With PET-OMat-S (machine-learned potential), we obtain for AgBiBr6Cs2 (Fm-3m) (-1.2% (001) biaxial strain) a mean atomic volume of 37.5 Å³ per atom.
With PET-OMat-S (machine-learned potential), we obtain for CuSc3 (Pm-3m) a mean atomic volume of 20.6 Å³ per atom.
Calculations on C6H18BGaO (P21/c) (at 0.5 GPa) with r2SCAN+D3(BJ) yield a mean atomic volume of 8.0 Å³ per atom. Experimentally, C6H18BGaO (P21/c) at ambient pressure has a volume of 9.26 Å³/atom (190 K, diffraction).
Calculations on BaCa5O6 (C2/m) (+1.5% biaxial strain in the (001) plane) with SevenNet-l3i5 (machine-learned potential) yield a mean atomic volume of 15.9 Å³ per atom.
With r2SCAN, we obtain for Ta4Ir5P5 (I-4) (at 6 GPa) a mean atomic volume of 17.4 Å³ per atom.
With r2SCAN, we obtain for In3Mn2 (P4/m) (remark: not the ground state) a mean atomic volume of 20.3 Å³ per atom.
With r2SCAN, we obtain for Cd12Gd3Mg (P-6m2) a mean atomic volume of 23.2 Å³ per atom.
With r2SCAN, we obtain for CoPd2Si4Ti2 (P-3m1) (-0.8% [11-20] uniaxial strain) a mean atomic volume of 15.4 Å³ per atom.
With rVV10, we obtain for H6O2SSi2 (Cmcm) (remark: doubtful: two programs disagree under rVV10) a mean atomic volume of 13.2 Å³ per atom.
Calculations on PtSe6SnTi (Cm) with r2SCAN+rVV10 yield a mean atomic volume of 23.5 Å³ per atom.
With HSE06, we obtain for AgHgKS2 (C2/m) (+1.5% (010) biaxial strain) a mean atomic volume of 28.7 Å³ per atom.
With PBEsol, we obtain for Au8Ga4LiMgZn2 (I4/mmm) a mean atomic volume of 16.1 Å³ per atom.
Calculations on AlLa2 (Pnma) with r2SCAN yield a mean atomic volume of 30.8 Å³ per atom.
With LDA, we obtain for C2PbSi (Pmm2) a mean atomic volume of 14.8 Å³ per atom.
With LDA, we obtain for PbTe (P63/mmc) (initialized in the wurtzite phase) a mean atomic volume of 40.8 Å³ per atom. When PbTe (Fm-3m) is measured, the volume is 33.61 Å³/atom (298 K, diffraction).
With PBEsol, we obtain for As4BeMgPbSn (C2) a mean atomic volume of 25.2 Å³ per atom.